Simulation summary

crystal & symmetry & system & theory & remark & result & lab value \\
\hline
hexagonal scandium nitride ScN & P6_3/mmc & +3.38% shear strain between [0001] and [1-100] & DFT (LDA) & - & calculated smallest direct gap 0.939 eV & unstrained ScN (rock-salt, Fm-3m): smallest direct gap = 2.1 eV \\
orthorhombic Fe-Sn compound FeSn2 & Fmmm & -2% uniaxial strain along [001] & DFT (PBE) & - & magnetization M 0.00 Bohr magnetons per atom & - \\
tetragonal Ge4O5 & I4/m & - & DFT (PBE) & - & ΔHf -0.85 eV/atom & - \\
fluorite ZrO2 & - & - & GW (G₀W₀@PBE) & - & calculated smallest direct gap 5.085 eV & ZrO2 (monoclinic, P21/c): smallest direct gap = 5.3 eV (electron energy loss spectroscopy) \\
MgIn2SnO6 & P-6m2 & - & MACE-MPA-0 (machine-learned potential) & - & B0 139 GPa & - \\
cubic Na-Hg compound NaHg3 & Pm-3m & - & DFT (PBEsol) & without LO-TO splitting & highest optical phonon frequency at Γ 155 cm-1 & - \\
monoclinic W-Pt-Al compound WPt6Al6 & Cm & -3% biaxial strain in the (001) plane, other dimensions held & AM05 & - & D(E) averaged from about 0.4 eV below to about 0.4 eV above EF 0.387 states/eV per atom & - \\
orthorhombic aluminum oxide Al2O3 & Pna2_1 & +2% biaxial strain in the (001) plane & DFT (PBE) & - & harmonic mean of the directional hole effective masses 1.402 m_e & - \\
monoclinic RbGeBrI2 & Cm & +1.2% uniaxial strain along [001] & DFT (PBEsol) & - & CBM effective mass 0.26 m_e & - \\
tetragonal Cs2InYBrCl5 & I4mm & - & PET-OMat-S (machine-learned potential) & - & ΔHf -2.05 eV/atom & - \\
orthorhombic Mn-Fe-Co-Ni compound MnFe2Co2Ni7 & Pmmm & -2% biaxial strain in the (001) plane & MEAM (force field) & - & E_strain 7.946 meV per atom; mean biaxial stress (tension positive) -5.833 GPa & - \\
orthorhombic TaNbCN & Pmm2 & - & DFT (r2SCAN) & without LO-TO splitting & highest optical phonon frequency at Γ 630 cm-1 & - \\
orthorhombic titanium cobalt nickel silicide Ti2CoNiSi2 & Amm2 & +1.5% biaxial strain in the (010) plane & DFT (PBEsol) & - & calculated band gap 0.00 eV & - \\
MgZnGa4O8 & F-43m & - & DFT (PBE) & doubtful: it includes the strain energy of another functional's geometry & ΔHf -1.94 eV/atom & - \\
Cs2SiF6 & Fm-3m & at 5 GPa & DFT (PBE) & - & one-third of the trace of the high-frequency dielectric tensor 2.233; long-wavelength index of refraction (isotropic average) 1.494; birefringence n∥ − n⊥ relative to the optic axis 0.000 & Cs2SiF6 (cubic, Fm-3m) at ambient pressure: refractive index = 1.391 (at 589 nm) \\
tetragonal Cu-Al compound CuAl2 & I4/mmm & -1.2% biaxial strain in the (001) plane & DFT (r2SCAN) & - & D(E) averaged from about 0.2 eV below to about 0.2 eV above EF 0.331 states/eV per atom; average Fermi velocity 11.73 10⁵ m/s; E_strain 2.837 meV per atom; mean biaxial stress (tension positive) -2.747 GPa & - \\
B2 CoAl & - & - & DFT (r2SCAN) & - & atomic volume 11.2 Å³ per atom & - \\
Zr2CS MAX phase & - & - & PET-OMAD-S (machine-learned potential) & - & atomic volume 15.0 Å³ per atom & volume = 15.12 Å³/atom (diffraction) \\
tetragonal Be-V compound Be12V & I4/mmm & - & LDA (VWN) & - & D(E) averaged from about 0.4 eV below to about 0.4 eV above EF 0.239 states/eV per atom; spin polarization near the Fermi level -0.53 %; maximum site-projected spin moment 0.160 μB & - \\
hexagonal vanadium tungsten arsenide V9W4As & P6_3/mmc & - & DFT (PBE) & - & calculated band gap on the k-point mesh, which may exceed the true gap (0 if below 0.1 eV) 0.00 eV & - \\
rhombohedral scandium aluminum nitride Sc5Al2N7 & R-3m & -1% uniaxial strain along [0001] & DFT (PBE) & - & atomic volume 10.6 Å³ per atom & - \\
rock-salt SnAs & Fm-3m & - & DFT (PBEsol) & without LO-TO splitting & highest optical phonon frequency at Γ 96 cm-1 & - \\
hexagonal tungsten sulfide WS2 & P6_3/mmc & - & PBE+D3(BJ) & - & calculated band gap 0.88 eV & band gap = 1.4 eV (bulk, indirect) \\
monoclinic TiSiP2I2 & Pm & at 2 GPa & DFT (r2SCAN) & - & D(E) averaged from about 0.2 eV below to about 0.2 eV above EF 0.263 states/eV per atom & - \\